First-principles data

compound; symmetry; system; theory; remark; result; experimental value
Pb2FeCoO6; Fm-3m; at 4 GPa; vdW-DF-cx; -; magnetic moment 0.47 μB/atom; -
cubic InGa3N4; P-43m, cubic; -; PET-OMAD-S (machine-learned potential); -; "calculated Vickers hardness (empirical relation) 12.47 GPa; longitudinal acoustic velocity (polycrystalline average) 6.567 km/s; transverse acoustic velocity vT in polycrystalline form 3.596 km/s; Debye temperature (elastic) 516.4 K"; -
MgGeN2; R3m; -; DFT (PBE); -; E_form -0.36 eV per atom; -
CdZnSn2Sb4; Fmm2; -; MACE-MPA-0 (machine-learned potential); -; atomic volume 34.0 Å^3/atom; -
tetragonal InSc4N5; I4/m, tetragonal; +2% biaxial strain in the (001) plane; HSE06 hybrid DFT; -; computed Eg^dir 2.622 eV; -
rock-salt InN; Fm-3m, cubic; +1.5% uniaxial strain along [001], other dimensions held; MACE-MPA-0 (machine-learned potential); -; "E(ε) − E(0) 2.302 meV per atom; uniaxial stress (tension positive) 3.682 GPa"; -
CuZnAlP2; Pmmm; -; r2SCAN meta-GGA; -; atomic volume 17.8 Å^3/atom; -
CaZnCl4; -; sheet, +3% biaxial strain in its plane; revPBE+D3; -; ionisation energy 7.75 eV; -
rhombohedral LiNa3Cl3I; R3m, rhombohedral; +1% biaxial strain in the (0001) plane; DFT-LDA; -; "E(ε) − E(0) 0.659 meV per atom; avg. in-plane stress (+ = tension) 0.473 GPa"; -
rhombohedral ZrHf4CN4; R3m, rhombohedral; +2% biaxial strain in the (0001) plane; DFT-LDA; -; computed band gap Eg 0.00 eV; -
orthorhombic Ni5Co5ZrCa; Cmm2, orthorhombic; -; MACE-MPA-0 (machine-learned potential); -; E_form -0.05 eV per atom; -
trigonal AsAl3B2N6; P3m1, trigonal; at 1.5 GPa; rev-vdW-DF2; -; "a 2.912 angstrom; c-axis length 15.39 angstrom; D_calc 3.841 g/cm3; average nearest-neighbor distance 1.734 angstrom; shortest bond length from B to its first coordination sphere 1.516 angstrom; distance from boron to the furthest atom in its first coordination sphere 1.734 angstrom"; -
tetragonal MgGeSn4O6; P4mm, tetragonal; at 3 GPa; HSE06@PBE; -; computed band gap Eg 0.70 eV; -
tetragonal OsMnCrZr; I-4m2, tetragonal; -; PET-OMat-S (machine-learned potential); -; Debye temperature (elastic) 302.7 K; -
monoclinic Ni2PdFe3; C2/m, monoclinic; +2% biaxial strain in the (001) plane; r2SCAN meta-GGA; -; "N(E) within ~0.2 eV of EF 0.706 states/eV per atom; spin polarization near EF -62.95 %; maximum local spin moment 3.053 μB"; -
rhombohedral Ge9Si; R3m, rhombohedral; +2% uniaxial strain along [11-20]; PW91; doubtful: the gap is so narrow that the bands may be crossed or inverted; computed Eg^dir 0.150 eV; -
OI-HfO2; -; +0.8% biaxial strain in the (001) plane; CHGNet 0.3.0 (machine-learned potential); -; "E(ε) − E(0) 1.698 meV per atom; avg. in-plane stress (+ = tension) 2.852 GPa"; -
SrSnTi2O6; P4mm; -; PW91; doubtful; me* 0.73 m_0; -
HfSnO4; Cmmm; +1.6% biaxial strain in the (100) plane; DFT (PBE); without LO-TO splitting; top zone-centre optical mode 715 1/cm; -
tetragonal PdNd2O4; I4/mmm, tetragonal; -; DFT (PBE); doubtful; "average nearest-neighbor distance 2.078 angstrom; a 3.976 angstrom; c-axis length 12.74 angstrom; average Pd-site bond length (4 nearest neighbors) 1.988 angstrom"; a = 4.002, c = 12.44 Å (X-ray powder diffraction)
HoBi; Fm-3m; -; DFT (PBEsol); not the ground state; "N(E) within ~0.2 eV of EF 8.919 states/eV per atom; mean Fermi speed 0.333 10⁵ m/s; spin polarization near EF -96.19 %; maximum local spin moment 3.570 μB"; ordered moment = 10.3 μB (for Ho, give or take 0.6, at a low temperature, by neutron diffraction, on a single crystal)
Ga2BP3; P3m1; -; PET-OMAD-S (machine-learned potential); -; atomic volume 17.1 Å^3/atom; -
orthorhombic Zn3MgO4; Pmm2, orthorhombic; -2% biaxial strain in the (001) plane; rigid-ion Morse (force field); without LO-TO splitting; top zone-centre optical mode 648 1/cm; -
trigonal SiGe; P3m1, trigonal; -; DFT (PBE); -; "a 3.962 angstrom; c-axis length 12.99 angstrom; D_calc 3.790 g/cm3; average nearest-neighbor distance 2.410 angstrom; min. NN distance for Si 2.358 angstrom"; -